Simulation summary

Formula & Space group & Case & measured & Method & Remark & Result \\
\hline
LiGaTe2 & R-3m & - & LiGaTe2 (I-42d): highest zone-centre phonon = 340 cm⁻¹ (Raman and infrared spectra) & PET-OMAD-S (machine-learned potential) & without LO-TO splitting & maximum zone-center phonon frequency (no LO-TO splitting) 276 1/cm \\
cubic ZrRu$_3$C & Pm$\bar{3}$m & pressurized to 2 GPa & - & DFT-PBEsol & - & volume 13.2 Å³ per atom \\
monoclinic SnGe$_2$O$_6$ & C2/c & - & - & DFT-PBEsol & - & distance from tin to the closest atom in its first coordination shell 1.990 Å; longest Sn–neighbour distance in the first coordination sphere 2.142 Å \\
tetragonal ZnGa$_2$ & P4/mmm & - & - & PET-OMat-S (machine-learned potential) & - & volume 18.3 Å³ per atom \\